We ran PBE+U on monoclinic HfNbZrTiO8 in Pm (remark: doubtful: it includes the strain energy of another functional's geometry) and found that its Hf2ZrTiO8–Nb2ZrTiO8 mixing energy (Pm endmembers as reference) is -39.07 meV per atom.

When monoclinic Pt2RuNiSi4 in Pm is calculated with GGA-PBEsol, the volume per atom is 13.8 Å³/atom.

When a neutral As vacancy (site 3 of 5) in In4Ga4As7Sb in Amm2 (32-atom cell) is calculated with GGA-PBEsol, the average nearest-neighbor outward relaxation at the defect site is -0.243 angstrom and the maximum change in position of a host atom is 0.500 angstrom.

In experiments on Fe (γ, Fm-3m), the work function is 4.68 eV (flagged relatively uncertain, photoemission). We ran revPBE on a (001) slab of fcc Fe (film 14.0 angstroms in thickness) (remark: not the ground state) and found that its work function is 4.51 eV.

We ran DFT-LDA on hexagonal ordered Hf0.5Ti0.5N in P-6m2 and found that its E_f is -2.04 eV atom⁻¹.

Experiment gives ZrO2 (P21/c) a volume of 11.70 Å³/atom (diffraction). When m-ZrO2 is calculated with rigid-ion Morse (force field), the volume per atom is 11.8 Å³/atom.

When neutral Sn on the Si site in tetragonal ordered Sn0.5Si0.5O2 in P-42_1m (relative to the pure elements, supercell of 24 atoms) is calculated with SevenNet-l3i5 (machine-learned potential), the E_form is 3.36 eV.

We ran PET-MAD-S 1.6+D3(BJ) (machine-learned potential) on a sheet of HfZrS4 in P2/m (1 layer) and found that its cleaving energy is 0.34 J/m^2.

When a neutral missing O atom (next to 1 Ge and 1 Zr) in tetragonal ordered ZrGe0.5Si0.5O4 in P-4m2 (24-site supercell) is calculated with GGA-PBE, the calculated width of the largest electronic gap close to E_F is 3.751 eV and the calculated energy gap between occupied and unoccupied states is 3.751 eV.

We ran DFT-LDA on the (110) surface of α-CsCl in Pm-3m (11.5 Å film) (remark: doubtful: it includes the strain energy of another functional's geometry) and found that its surface energy per unit area is 0.27 J/m^2.

We ran GGA-PBE on BaSr3In4O10 in P1 and found that its mass per unit volume is 5.683 g/cm³, its average nearest-neighbor distance ⟨d_NN⟩ is 2.203 angstrom, its lattice parameter a is 5.959 angstrom, its unit cell dimension b is 6.169 angstrom, its c-axis lattice parameter is 9.130 angstrom and its mean Ba–neighbor distance (7 nearest neighbors) is 2.814 angstrom.

Experiment gives PbF2 (cubic, Fm-3m) a band gap of 5.0 eV. When tetragonal PbF2 in P4_12_12 is calculated with HSE06@PBE, the calculated E_g (direct) is 5.519 eV.

When a neutral missing S atom (site 3 of 4) in trigonal ordered Ti0.5Zr0.5S2 in P3m1 (relative to the pure elements, supercell of 24 atoms) is calculated with PET-OMat-S+D3(BJ) (machine-learned potential), the E_form is 2.51 eV.

We ran GGA-PBE on a (100) slab of orthorhombic PdNiSi2 in Pmn2_1 (film 8.5 angstroms in thickness) and found that its electronic density of states near the Fermi level (within about 0.2 eV) is 0.407 states/eV per atom.

When a neutral W-on-Mo antisite (site 1 of 2) in WMo3Te8 in Imm2 (24-atom cell) is calculated with vdW-DF-cx, the calculated width of the largest electronic gap close to E_F is 0.770 eV and the calculated energy gap between occupied and unoccupied states is 0.770 eV.

We ran PBE+D4 on the neutral H interstitial in monoclinic Si2CO6 in C2 (36-site supercell) and found that its net spin magnetization integrated over the cell is 1 μ_B and its max. atomic spin moment m_s is 0.415 μ_B.

When a neutral Sn vacancy (next to 2 S and 4 Se) in a sheet of SnSSe (27-atom cell) is calculated with GGA-PBE (remark: doubtful), the valence band maximum below the vacuum level is 5.86 eV.

When Sb2SSeTe in R3m is calculated with PBE+D3, the volume per atom is 28.1 Å³/atom.

We ran r2SCAN+rVV10 on a Sb dopant on a Ge site (next to 4 Si) in trigonal SnSi2Ge3 in P3m1 (substituted fraction x = 1/12) and found that its electronic density of states near the Fermi level (within about 0.4 eV) is 0.149 states/eV per atom.

We ran rigid-ion Morse (force field) on a (10-10) slab of trigonal MgZn5O6 in P31m (film 14.6 angstroms in thickness) and found that its surface energy per unit area is 1.28 J/m^2.

Measurements on In2O3 (R-3c) find a band gap of 3.0 eV (corundum type, approximate). We ran r2SCAN+D4 on corundum-type In2O3 and found that its calculated electronic band gap is 1.82 eV.

We ran GGA-PBEsol on a (110) slab of tetragonal Na2HgO2 in I4/mmm (film 9.8 angstroms in thickness) and found that its electron affinity (EA) is 3.05 eV.

When a neutral Al interstitial in monoclinic GaAl5N6 in Cm (36-site supercell) is calculated with GGA-PBE, the maximum change in position of a host atom is 1.187 angstrom.

When a thin film exposing the (001) face of Pd (approximately 10 Å thick, with Au on the outermost Pd sites) is calculated with PBE+SOC, the electronic density of states near the Fermi level (within about 0.2 eV) is 1.209 states/eV per atom.